First-principles data

formula, space group, functional, remark, result, lab value
Sr₂OsO₆, "Fm3̄m, No. 225", DFT (PBE), -, theoretical Eg^dir 0.95 eV, -
CrRuCl₆, "P3̄1m, No. 162", r2SCAN+U, -, theoretical Eg^dir 0.69 eV, -
RbTaN2, R-3m, HSE06 hybrid DFT, -, theoretical Eg^dir 2.79 eV, "RbTaN2 (Pbca): band gap = 2.5 eV (powder, diffuse reflectance)"
Mg2IrH7, Fm-3m, r2SCAN meta-GGA, -, theoretical Eg^dir 2.68 eV, -
Ca₂ThI₆, "P3m1, No. 156", HSE06 hybrid DFT, -, theoretical Eg^dir 0.98 eV, -
CoCrO(PO₄), "C2/c, No. 15", r2SCANh, -, theoretical Eg^dir 3.40 eV; ρ 4.31 g/cm³, -
Li₂VBr₂Cl₂, "Cmmm, No. 65", r2SCAN meta-GGA, -, theoretical Eg^dir 2.58 eV, -
beta-hafnium molybdate, -, r2SCANh, -, theoretical Eg^dir 4.28 eV; theoretical E_gap with SO coupling 4.20 eV; ρ 5.86 g/cm³; signed distance to the hull of all other phases (positive above) -9 meV atom⁻¹, -
LuAgSe2, R3m, HSE06 hybrid DFT, -, theoretical Eg^dir 1.78 eV, -
CaY2ZrO6, R3, HSE06 hybrid DFT, -, theoretical Eg^dir 6.45 eV, -
Na₃Fe(PO₄)₂, "C2/m, No. 12", r2SCAN meta-GGA, -, theoretical Eg^dir 1.90 eV, -
cubic perovskite potassium vanadium trifluoride, -, PBE0, -, theoretical Eg^dir 4.62 eV; ρ 3.43 g/cm³, -
Rb₂HgCl₄, "Ama2, No. 40", HSE06 hybrid DFT, -, theoretical Eg^dir 4.34 eV, -
Cu₃ScSe₃, "P3̄1m, No. 162", HSE06 hybrid DFT, -, theoretical Eg^dir 1.80 eV, -
alpha-ruthenium tetraphosphide, -, DFT (PBE), -, theoretical Eg^dir 0.81 eV, "band gap = 0.38 eV (r, CdP4 type, powder, 300 to 500 K, thermal gap, twice the resistivity activation energy, resistivity vs temperature)"
Tl3InTe4, I-42m, HSE06 hybrid DFT, -, theoretical Eg^dir 1.02 eV, -
KCuF₂, "I4₁/amd, No. 141", HSE06 hybrid DFT, -, theoretical Eg^dir 3.68 eV; ρ 3.36 g/cm³; signed distance to the hull of all other phases (positive above) 188 meV atom⁻¹, -
KTcO(AsO₄), "P1̄, No. 2", r2SCAN meta-GGA, -, theoretical Eg^dir 1.26 eV, -
SnO, Pca21, HSE06 hybrid DFT, -, theoretical Eg^dir 2.99 eV, SnO (P4/nmm): smallest direct gap = 2.27 eV
CuIn₂AsTe₂, "I4̄m2, No. 119", HSE06 hybrid DFT, -, theoretical Eg^dir 0.60 eV; ρ 5.78 g/cm³; signed distance to the hull of all other phases (positive above) 2 meV atom⁻¹, -
Tb₂(O₂)₃, "R3̄c, No. 167", HSE06 hybrid DFT, 4f levels left out, theoretical Eg^dir 5.81 eV, -
CsBaFe2O3N, P-1, r2SCAN meta-GGA, -, theoretical Eg^dir 2.09 eV, -
PbI2, Cmmm, DFT (PBE), -, theoretical Eg^dir 1.38 eV, PbI2 (P-3m1): band gap = 2.55 eV
alpha-LiMgP, -, HSE06 hybrid DFT, -, theoretical Eg^dir 3.29 eV, -
KCuMn2O6, Cmcm, r2SCAN+U, -, theoretical Eg^dir 1.89 eV, -
RbAlAs₂S₅, "C2, No. 5", HSE06 hybrid DFT, -, theoretical Eg^dir 3.48 eV, -
K₆FeCrS₆, "Cm, No. 8", r2SCAN meta-GGA, -, theoretical Eg^dir 0.76 eV, -
lead monoselenide (PbSe), "P6₃/mmc, No. 194", r2SCAN+rVV10, -, theoretical Eg^dir 0.28 eV, "PbSe (rocksalt, Fm-3m): smallest direct gap = 0.29 eV (300 K)"
Rb₂TlLuF₆, "P2₁/c, No. 14", HSE06 hybrid DFT, -, theoretical Eg^dir 6.42 eV; ρ 5.24 g/cm³; signed distance to the hull of all other phases (positive above) 3 meV atom⁻¹, -
Na₃LuSnO₅, "C2/m, No. 12", HSE06 hybrid DFT, -, theoretical Eg^dir 4.45 eV, -
antifluorite dimagnesium silicide, -, HSE06 hybrid DFT, -, theoretical Eg^dir 2.57 eV, "smallest direct gap = 2.17 eV (roughly, at 77 K, by reflectivity)"
rubidium ferrite (RbFeO₂), "I4̄2d, No. 122", DFT (PBE), -, theoretical Eg^dir 1.76 eV, -